DFT results

With GGA-PBE, we obtain for tetragonal SnInAg₉Sb [P4mm, #99] (uniaxial strain ε = +0.8% along [110]) a volume of 19.5 Å3/atom.
With MACE-MPA-0 (machine-learned potential), we obtain for tetragonal Ti₂CeSi₂Sb [P4mm, #99] a volume of 20.4 Å3/atom.
With Tersoff (force field), we obtain for monoclinic GeSi₇ [C2/m, #12] ((010)-plane biaxial strain: -1.5%) a volume of 19.9 Å3/atom.
With r2SCAN+D3(BJ), we obtain for trigonal MoW₂S₆ [P3m1, #156] ((0001)-plane biaxial strain: -1.5%) a volume of 17.5 Å3/atom.
With DFT-LDA, we obtain for orthorhombic SnTiPbSrO₆ [Pmm2, #25] a volume of 12.5 Å3/atom.
Calculations on Ca2BiNbO6 [P4/mmm] with GGA-PBEsol yield a volume of 14.7 Å3/atom.
Experiment gives unstrained MgSiO3 (Pbca) a volume of 10.42 Å³/atom (diffraction). Calculations on high-temperature clinoenstatite (MgSiO₃) [C2/c, #15] (uniaxial strain ε = +2% along [010]) with PET-OMAD-S (machine-learned potential) yield a volume of 11.0 Å3/atom.
With SevenNet-l3i5 (machine-learned potential), we obtain for tetragonal Mn₂YO₄ [I4₁/a, #88] (remark: not the ground state) a volume of 11.7 Å3/atom.
With GGA-PBEsol, we obtain for orthorhombic Al₆NiCu₂Ru₃ [Cmmm, #65] (uniaxial strain ε = -1.2% along [010]) a volume of 12.8 Å3/atom.
Calculations on monoclinic Sn₃HfS₇Se [Pm, #6] with r2SCAN+rVV10 yield a volume of 23.4 Å3/atom.
With RPBE, we obtain for hexagonal ZnBe₅ [P6/mmm, #191] a volume of 9.7 Å3/atom.
As measured, unstrained Ag2O (Pn-3m) has a volume of 17.50 Å³/atom (diffraction). With r²SCAN, we obtain for hexagonal Ag2O [P-3m1] (+1% uniaxial strain along [11-20]) a volume of 14.2 Å3/atom.
Calculations on rhombohedral MgS₂ [R-3m, #166] with WC yield a volume of 20.8 Å3/atom.
With GGA-PBEsol, we obtain for orthorhombic MoW₂O₉ [Cmmm, #65] a volume of 15.0 Å3/atom.
With GGA-PBE, we obtain for monoclinic NiZr₃Si₄ [Pm, #6] a volume of 16.9 Å3/atom.
When unstrained AlGdO3 (Pnma) is measured, the volume is 10.38 Å³/atom (295 K, diffraction). With rigid-ion Morse (force field), we obtain for rhombohedral AlGdO₃ [R-3c, #167] (uniaxial strain ε = +1% along [1-100]) (remark: doubtful: the cells may differ in a second way, such as a distortion that only some of them made, so their differences needn't come from the stated change) a volume of 10.8 Å3/atom.
Calculations on trigonal GeSc₃SbSe₇ [P3m1, #156] with rev-vdW-DF2 yield a volume of 24.5 Å3/atom.
Calculations on RuIn3 [P42/mnm] (+1.5% uniaxial strain along [001]) with r²SCAN yield a volume of 22.7 Å3/atom.
With GGA-PBEsol, we obtain for monoclinic InGa₂N₃ [C2/m, #12] a volume of 10.6 Å3/atom.
Calculations on rhombohedral Ti₂CN [R-3m, #166] (P = 2.5 GPa) with GGA-PBEsol yield a volume of 9.5 Å3/atom.
In the lab, unstrained SiC (R3m) shows a volume of 10.33 Å³/atom (diffraction). With GGA-PBEsol, we obtain for 4H-SiC [P63mc] (-1% biaxial strain in the (11-20) plane) a volume of 10.2 Å3/atom.
With GGA-PBEsol, we obtain for rhombohedral GaPt₈Lu₂Sb [R3m, #160] a volume of 17.6 Å3/atom.
Calculations on HfNbN2 [C2/m] with GGA-PBEsol yield a volume of 10.9 Å3/atom.
Calculations on trigonal GeSi₁₁ [P3m1, #156] with GGA-PBEsol yield a volume of 20.3 Å3/atom.
With GGA-PBE, we obtain for hexagonal InCo₆Ge₆ [P6/mmm, #191] a volume of 13.6 Å3/atom.
Experimentally, unstrained CuLaOSe (P4/nmm) has a volume of 18.19 Å³/atom (diffraction). Calculations on tetragonal CuLaOSe [P4/nmm, #129] ((001)-plane biaxial strain: +1%) with GGA-PBE yield a volume of 18.5 Å3/atom.
Measurements on MgB2 (P6/mmm) find a volume of 9.68 Å³/atom (diffraction). Calculations on AlB2-type MgB2 [P6/mmm] with SevenNet-0 (machine-learned potential) yield a volume of 9.6 Å3/atom.
In experiments on SnCuNi2 (Fm-3m), the volume is 13.05 Å³/atom (diffraction). With r²SCAN, we obtain for orthorhombic SnCuNi₂ [Amm2, #38] a volume of 12.9 Å3/atom.
Calculations on 2H-YCuO2 [P63/mmc] with GGA-PBE yield a volume of 15.6 Å3/atom.
Calculations on monoclinic CoPt₂CrO₄ [C2/m, #12] ((001)-plane biaxial strain: -1.5%) with SevenNet-0 (machine-learned potential) (remark: doubtful: it relaxed to a cell whose proportions differ from the given one's by over 8%) yield a volume of 11.8 Å3/atom.
Measurements on unstrained Cr2Te3 (P-31c) find a volume of 24.27 Å³/atom (diffraction). With GGA-PBEsol, we obtain for rhombohedral Cr₂Te₃ [R-3, #148] (uniaxial strain ε = +1.2% along [0001]) a volume of 23.1 Å3/atom.
Calculations on rhombohedral Zn₃Cd₂S₅ [R3m, #160] ((11-20)-plane biaxial strain: -1%) with GGA-PBEsol yield a volume of 21.1 Å3/atom.